{"compound": "PdAu3N", "space_group": "Pm-3m", "method": "DFT (r2SCAN)", "λep": 0.290, "electronic mean free path at room temperature [nm]": 8.229}
{"compound": "tetragonal AlAs (aluminum arsenide)", "space_group": "P42/mnm, tetragonal", "method": "hybrid DFT (HSE06)", "calculated band gap Eg [eV]": 2.07, "expt.": "AlAs (F-43m): band gap 2.2 eV (0 K)"}
{"compound": "fluorite-type PtGa2", "space_group": "Fm-3m", "system": "+2% uniaxial strain along [001]", "method": "rVV10", "V/N [Å3/atom]": 18.8, "expt.": "unstrained PtGa2 (Fm-3m): volume 17.21 Å³/atom (diffraction)"}
{"compound": "trigonal CsTiO6I", "space_group": "P312, trigonal", "system": "-3% biaxial (0001) strain at constant perpendicular cell length", "method": "hybrid DFT (HSE06)", "calculated Eg^dir [eV]": 4.041}